Calculated properties

YAG (Al₅O₁₂Y₃) in Ia3̄d was studied in r2SCAN+D4, where its lattice constant a equals 11.983 Å. Measurements on it find a = 12.01 Å (garnet, 298 K). Co₃V in P6₃/mmc was studied in LDA, where its lattice constant a equals 4.862 Å and its lattice parameter c equals 11.849 Å. In experiments on it, a = 5.032, c = 12.27 Å (diffraction). Within PBE0, Ni₂SnTi in Fm3̄m is found to have a lattice constant a of 6.053 Å. In experiments on it, a = 6.095 Å (full-Heusler cubic, powder). Within rev-vdW-DF2, CuS₄V₂ in Fd3̄m is found to have a lattice constant a of 9.778 Å. When it is measured, a = 9.824 Å (spinel). wurtz-stannite Cu₂S₄SiZn was studied in MS2, where its lattice constant a equals 7.295 Å, its unit cell dimension b equals 6.404 Å and its lattice parameter c equals 6.115 Å. Experiment gives it a = 7.437, b = 6.4, c = 6.139 Å (single crystal, 296 K, single-crystal X-ray diffraction, on the paper's own axes). Within r2SCAN0, KSb in P2₁/c is found to have a lattice constant a of 7.230 Å, a unit cell dimension b of 6.931 Å, a lattice parameter c of 13.458 Å and a crystallographic angle β of 115.24 °. Measurements on it find a = 7.156, b = 6.917, c = 13.355 Å (diffraction, on the paper's own axes). Within optB86b-vdW, BiSeI in Pnma is found to have a lattice constant a of 8.730 Å, a unit cell dimension b of 4.223 Å and a lattice parameter c of 10.664 Å. As measured, BiSeI (Pnma) has a = 8.697, b = 4.221, c = 10.574 Å (293 K, diffraction, on the paper's own axes). AuCdCsS₂ in Cmme was studied in r2SCAN, where its lattice constant a equals 6.668 Å, its unit cell dimension b equals 14.107 Å and its lattice parameter c equals 6.125 Å. Experiment gives AuCdCsS2 (Cmme) a = 6.583, b = 14.055, c = 6.037 Å (diffraction, on the paper's own axes). Ru₂Si₂U in I4/mmm was studied in vdW-DF2, where its lattice constant a equals 4.277 Å and its lattice parameter c equals 9.785 Å. In the lab, it shows a = 4.129, c = 9.575 Å (diffraction). rhombohedral S in R3̄ was studied in r2SCANh, where its lattice constant a equals 10.941 Å and its lattice parameter c equals 4.453 Å. Experimentally, it has a = 10.818, c = 4.28 Å. Within revTPSS, zinc-blende AlP in F4̄3m is found to have a lattice constant a of 5.484 Å. As measured, it has a = 5.42 Å (zinc blende). GdPt in Pnma was studied in rVV10, where its lattice constant a equals 7.213 Å, its unit cell dimension b equals 4.568 Å and its lattice parameter c equals 5.691 Å. As measured, GdPt (Pnma) has a = 7.088, b = 4.499, c = 5.591 Å (polycrystal, diffraction, on the paper's own axes). rhombohedral CsGeI₃ was studied in r2SCAN-L, where its lattice constant a equals 8.438 Å and its lattice parameter c equals 10.838 Å. Experiment gives it a = 8.358, c = 10.61 Å (293 K, diffraction). Within revPBE, corundum-type Mg₄O₉Ta₂ is found to have a lattice constant a of 5.244 Å and a lattice parameter c of 14.281 Å. Experiment gives it a = 5.161, c = 14.043 Å. Na3AlF6 in P21/c was studied in AM05, where its lattice constant a equals 5.463 Å, its unit cell dimension b equals 5.663 Å, its lattice parameter c equals 9.572 Å and its crystallographic angle β equals 124.72 °. Experiment gives it a = 5.414 Å (monoclinic alpha phase, 295 K, P21/n setting, diffraction, on the paper's own axes). Li₂O₄W in R3̄ was studied in HSE06, where its lattice constant a equals 14.404 Å and its lattice parameter c equals 9.598 Å. Measurements on it find a = 14.376, c = 9.616 Å (powder X-ray diffraction). Within PBE0, C15 Fe₂Y is found to have a lattice constant a of 7.527 Å. Measurements on it find a = 7.355 Å (MgCu2 type). α-SSn was studied in BEEF-vdW, where its lattice constant a equals 11.721 Å, its unit cell dimension b equals 4.036 Å and its lattice parameter c equals 4.585 Å. Experiment gives SSn (Pnma) a = 3.98, b = 4.33, c = 11.18 Å (orthorhombic layered, on the paper's own axes). Within vdW-DF3-opt2, spinel MnFe2O4 in Fd-3m is found to have a lattice constant a of 8.369 Å. Experiment gives MnFe2O4 (Fd-3m) a = 8.499 Å (jacobsite, spinel, 298 K, X-ray diffraction). ZnIn2Te4 in I-4 was studied in revTPSS, where its lattice constant a equals 6.175 Å and its lattice parameter c equals 12.404 Å. Measurements on it find a = 6.122, c = 12.24 Å (defect chalcopyrite, 298 K). Within SCAN, pyrophanite (MnO₃Ti) is found to have a lattice constant a of 5.106 Å and a lattice parameter c of 14.181 Å. As measured, it has a = 5.155, c = 14.18 Å (pyrophanite, ilmenite type, 298 K, X-ray diffraction). Within PBE+D3, Cl₃Y in C2/m is found to have a lattice constant a of 6.861 Å, a unit cell dimension b of 11.832 Å, a lattice parameter c of 6.379 Å and a crystallographic angle β of 110.89 °. Measurements on it find a = 6.92, b = 11.94, c = 6.44 Å (diffraction, on the paper's own axes). Within PBE0, C14 Laves phase NbFe2 in P63/mmc is found to have a lattice constant a of 4.961 Å and a lattice parameter c of 8.056 Å. In the lab, it shows a = 4.83, c = 7.89 Å (C14). Within PBE, CrB-type YSi in Cmcm is found to have a lattice constant a of 4.281 Å, a unit cell dimension b of 10.561 Å and a lattice parameter c of 3.840 Å. Measurements on YSi (Cmcm) find a = 4.26, b = 10.53, c = 3.83 Å (orthorhombic Cmcm, 300 K, powder XRD, on the paper's own axes).